Computed values

According to DFT (PBEsol), MgZnO2 [R3m] (-3% biaxial strain in the (0001) plane) has a calculated E<sub>g</sub> (direct) of 1.585 eV. In experiments on MgZnO2 (alloy, P63mc), the band gap is 4.5 eV (film).